TaNb3P4 [Pmm2] by r2SCAN -> density of states within about 0.4 eV of the Fermi energy 0.274 states/eV per atom
HfTaTe4 [P2/m], two-dimensional crystal, 1 layer by r2SCAN+D3(BJ) -> formation enthalpy -0.55 eV/atom
Al2NP [R3m], neutral Al_i, 28-atom cell, from the pure elements by r2SCAN -> ΔEf 2.46 eV
CaSn3SeS3 [P4/mmm] by LDA -> calculated band gap Eg 0.00 eV
PdNi3 [P4/mmm], Ag_Pd, 25% Ag by r2SCAN -> density of states within about 0.4 eV of the Fermi energy 1.208 states/eV per atom, M_tot per cell 9.735 Bohr magnetons, maximum site-projected spin moment 0.829 Bohr magnetons
M'-type YTaO4 by PBE -> calculated largest gap near EF 4.074 eV, calculated E_LUMO − E_HOMO 4.074 eV; vs expt.: band gap = 5.1 eV (powder, absorption edge and luminescence excitation)
SnSe, two-dimensional crystal by HSE06 -> calculated band gap Eg 1.21 eV
AlBAs2(11-20) surface [R3m], 16.7 Å film by HSE06@PBE -> calculated band gap Eg 0.93 eV
hexagonal Na3P(0001) surface, 17.7 Å film by PBE -> calculated direct band gap 0.457 eV
InGaNAs [P3m1] by optB86b-vdW -> density of states within about 0.2 eV of the Fermi energy 0.110 states/eV per atom
GeSiCSn [P3m1] by r2SCAN (remark: doubtful: it includes the strain energy of another functional's geometry) -> formation enthalpy 0.36 eV/atom
Ti3MoCo8 [P-4m2] by PBEsol -> unit-cell edge length a 4.639 angstrom, unit-cell parameter c 6.564 angstrom, calculated density 8.359 g/cc, average nearest-neighbor distance 2.439 angstrom, average distance from Mo to its 16 nearest neighbors 2.743 angstrom
Sn2SSe3 [P2/m] by HSE03 -> calculated band gap Eg 1.00 eV
SnSi4C5 [R3m], neutral Vac_Si (site 1 of 4), 30-atom cell by r2SCAN+rVV10 (remark: doubtful: the moment doesn't fit the electron count, so bands are partly filled on this k-mesh) -> M_tot per cell 1.131 Bohr magnetons, maximum site-projected spin moment 0.267 Bohr magnetons
MgCdS2(11-20) surface [R3m], 6.1 Å film by vdW-DF -> conduction band minimum below the vacuum level 3.39 eV
Pb3STe2 [I4/mmm], neutral Vac_Pb (next to 1 S and 5 Te), 30-atom cell by r2SCAN -> calculated largest gap near EF 0.730 eV, calculated E_LUMO − E_HOMO 0.000 eV
15R-ZnS(11-20) surface, 5.8 Å film by PBE -> VBM depth below vacuum 6.15 eV; vs expt.: ZnS (phase not stated): ionisation energy = 7.6 eV
InScGaAlO6 [Cm] by PBE -> average electron effective mass 0.34 m_0
ZnCr2O4 [I41/amd] by HSEsol -> calculated largest gap near EF 4.082 eV, calculated E_LUMO − E_HOMO 4.082 eV, maximum site-projected spin moment 2.453 Bohr magnetons
Li2CO3 [P21/m] by SevenNet-0 (machine-learned potential) -> V/N 10.9 Å³/atom; vs expt.: Li2CO3 (C2/c): volume = 9.74 Å³/atom (diffraction)
NiSi(100) surface [Pmmn], 13.3 Å film by PBEsol -> density of states within about 0.2 eV of the Fermi energy 0.311 states/eV per atom
α-PtO2 [P-3m1], two-dimensional crystal, 2 layers by r2SCAN -> VBM depth below vacuum 7.28 eV
ScBi2AlO6 [R3] by MACE-MPA-0 (machine-learned potential) -> second-order elastic constant C44 40.22 GPa
WMoGe2Si2 [C2/m] by optB86b-vdW -> density of states within about 0.2 eV of the Fermi energy 0.130 states/eV per atom
TaMoS4 [P-6m2], As_S (next to 3 Ta), 1 in 16 by rev-vdW-DF2 -> energy of substitution 2.40 eV
behierite (BTaO4) by MACE-MPA-0+D3(BJ) (machine-learned potential) -> formation enthalpy -2.90 eV/atom
Sn2Si5Ge7 [Cm], Al substituting for Si (site 3 of 5), 1 in 15 by PET-OMAD-S (machine-learned potential) -> energy of substitution -0.02 eV
GaSb, (110) film, about 11 Å thick, with As for the outermost Sb by HSE06@PBE -> conduction band minimum below the vacuum level 4.06 eV
FeCoB2 [I-4m2], (100) surface, 5.8 Å film by MACE-MPA-0 (machine-learned potential) -> γ_surf 2.69 J/m²
MgCd4Te5 [Imm2] by MACE-MPA-0 (machine-learned potential) -> V/N 36.4 Å³/atom
B20 CoSi [P213], (001) surface, 4.4 Å film by PW91 -> work function Φ 4.65 eV; vs expt.: CoSi (P213): work function = 4.87 eV (polycrystal)
Pb3Bi5SbTe12, two-dimensional crystal by PBEsol -> mh* (harmonic average over directions) 0.252 m_0